{"compound": "FeIn2SiSe6", "space_group": "C2, monoclinic", "method": "r2SCAN+rVV10", "density [g/cm^3]": 4.80, "signed distance to the hull of all other phases (positive above) [meV atom⁻¹]": 26, "cohesive energy per atom [eV/atom]": 3.67}
{"compound": "AlO(NO3)", "space_group": "Pca21", "method": "r2SCAN+rVV10", "density [g/cm^3]": 2.78, "signed distance to the hull of all other phases (positive above) [meV atom⁻¹]": 8, "cohesive energy per atom [eV/atom]": 4.84}
{"compound": "nickel(III) oxide", "space_group": "C2/m, monoclinic", "method": "r2SCAN+U", "density [g/cm^3]": 5.43, "measured": "Ni2O3 (phase not stated): density = 4.83 g/cm³"}
{"compound": "Ca2LaSe", "space_group": "P4/nmm, tetragonal", "method": "DFT (r2SCAN)", "density [g/cm^3]": 3.44, "cohesive energy per atom [eV/atom]": 3.73, "DOS at E_F [per eV per atom]": 0.629}
{"compound": "manganese(III) fluoride", "space_group": "C2/c, monoclinic", "system": "transition: either", "method": "HSE06 fit to orders", "MFA critical temperature from a fit to magnetic orderings calculated with HSE06 [K]": 82, "Curie–Weiss temperature Θ_CW from a spin-model fit to HSE06 energies of magnetic orders [K]": 81, "measured": "Curie-Weiss temperature = 8 K"}
{"compound": "Sc4Mn3Co3Al2", "space_group": "P-6m2, hexagonal", "method": "a learned potential, on a structure that the potential relaxed and DFT didn't", "equilibrium volume V_0 from ML force field relaxation only (no DFT relaxation) [Å³ per atom]": 15.01, "energy of formation ΔE_f from a machine-learned interatomic potential at the geometry optimized with that potential rather than DFT [eV/atom]": -0.323, "MLP-predicted formation energy with respect to competing phases for a structure relaxed by the MLP only, without DFT [meV atom⁻¹]": 48}
{"compound": "Fe2WO6", "space_group": "Cc, monoclinic", "method": "r2SCAN+U", "cell volume per atom [Å³ per atom]": 11.9, "measured": "Fe2WO6 (Pbcn): volume = 10.59 Å³/atom (diffraction)"}
{"compound": "Sr4Ti4O11", "space_group": "Amm2, orthorhombic", "method": "PBEsol+DMFT at 600 K", "magnetic-ion character at the poorer band edge in DMFT, set to 0 if gapless or if a wide band determines the gap [%]": 0.00}
{"compound": "NiFeHfO5", "space_group": "P-1, triclinic", "method": "r2SCAN+U", "density [g/cm^3]": 7.44, "signed distance to the hull of all other phases (positive above) [meV atom⁻¹]": 78}
{"compound": "lithium aluminum hydride", "space_group": "Pnc2, orthorhombic", "method": "DFT (r2SCAN)", "cell volume per atom [Å³ per atom]": 8.4, "measured": "LiAlH4 (P21/c): volume = 11.47 Å³/atom (diffraction)"}
{"compound": "Mn2Co3 (10-14) surface", "space_group": "R-3m, rhombohedral", "method": "DFT (r2SCAN)", "surface formation energy [J/m2]": 2.37}
{"compound": "Ni3Mo8N12", "space_group": "C2/m, monoclinic", "method": "DFT (r2SCAN)", "remark": "the magnetic order is undecided", "magnetization M [μB/atom]": 0.08}
{"compound": "Cs5CI4", "space_group": "P-1, triclinic", "method": "diffusion Monte Carlo on cohesion (with LDA's fixed nodes, against r2SCAN)", "DMC correction to E_coh [eV/atom]": 0.12}
{"compound": "CaCrSi2O6", "space_group": "C2/c, monoclinic", "method": "r2SCAN+U", "density [g/cm^3]": 3.51, "signed distance to the hull of all other phases (positive above) [meV atom⁻¹]": 77}
{"compound": "LaCo6Si6", "space_group": "R-3m, rhombohedral", "system": "spin polarisation off", "method": "DFT (r2SCAN)", "calculated E_g [eV]": 0.00}
{"compound": "CoWBO6", "space_group": "C2, monoclinic", "method": "r2SCAN+U", "formation enthalpy [eV/atom]": -1.97}
{"compound": "Mg3(BO3)(CO3)(OH)", "space_group": "C2, monoclinic", "method": "hybrid DFT (HSE06)", "formation enthalpy [eV/atom]": -2.27}
{"compound": "Hf4FeC3", "space_group": "P6_3/mmc, hexagonal", "method": "DFT (r2SCAN)", "density [g/cm^3]": 12.04, "signed distance to the hull of all other phases (positive above) [meV atom⁻¹]": 174, "cohesive energy per atom [eV/atom]": 7.34, "DOS at E_F [per eV per atom]": 0.34}
{"compound": "potassium ferrite", "space_group": "I-42d, tetragonal", "method": "DFT (r2SCAN)", "cell volume per atom [Å³ per atom]": 15.6, "measured": "KFeO2 (Pbca): volume = 15.55 Å³/atom (diffraction)"}
{"compound": "FeAl3N4", "space_group": "P-42m, tetragonal", "method": "DFT (r2SCAN)", "largest atom-resolved magnetic moment [μ_B]": 3.34, "μ_0M_s [T]": 0.00}
{"compound": "NiGaF5", "space_group": "C2/c, monoclinic", "method": "r2SCAN+U", "cell volume per atom [Å³ per atom]": 11.7}
{"compound": "Cu4AlP2", "space_group": "Cm", "method": "r2SCAN+rVV10", "cell volume per atom [Å³ per atom]": 14.7}
{"compound": "ordered Mg0.8Hg0.2O", "space_group": "R-3m, rhombohedral", "method": "DFT (r2SCAN)", "magnetization M [μB/atom]": 0.00}
{"compound": "VO", "space_group": "R-3m", "method": "hybrid DFT (HSE06)", "cell volume per atom [Å³ per atom]": 9.9, "measured": "VO (Fm-3m): volume = 8.57 Å³/atom (diffraction)"}
{"compound": "Tl2CoF6", "space_group": "F-43m", "method": "hybrid DFT (HSE06)", "calculated smallest direct gap [eV]": 2.73}
{"compound": "ZnCr2TiN2", "space_group": "P63/mmc", "method": "DFT (r2SCAN)", "density [g/cm^3]": 6.15, "signed distance to the hull of all other phases (positive above) [meV atom⁻¹]": 62, "cohesive energy per atom [eV/atom]": 4.69, "DOS at E_F [per eV per atom]": 0.28}
{"compound": "BC3N", "space_group": "R3m", "method": "DFT (r2SCAN)", "shear elastic modulus [GPa]": 105, "Young's modulus [GPa]": 252}
{"compound": "MoRu2Cu", "space_group": "Cmcm, orthorhombic", "method": "DFT (r2SCAN)", "cell volume per atom [Å³ per atom]": 13.5}
{"compound": "Ni9Sn (121) surface", "space_group": "P4/m, tetragonal", "method": "DFT (r2SCAN)", "electron work function [eV]": 4.77}
{"compound": "ZnIn2S4", "space_group": "I-4", "method": "DFT (r2SCAN)", "cell volume per atom [Å³ per atom]": 24.2, "measured": "ZnIn2S4 (R3m): volume = 22.65 Å³/atom (diffraction)"}
{"compound": "FeNi7", "space_group": "Fm-3m, cubic", "method": "DFT (r2SCAN)", "cell volume per atom [Å³ per atom]": 10.7}
{"compound": "barium zirconium borate", "space_group": "P2_1/m, monoclinic", "method": "hybrid DFT (HSE06)", "calculated E_g [eV]": 5.10}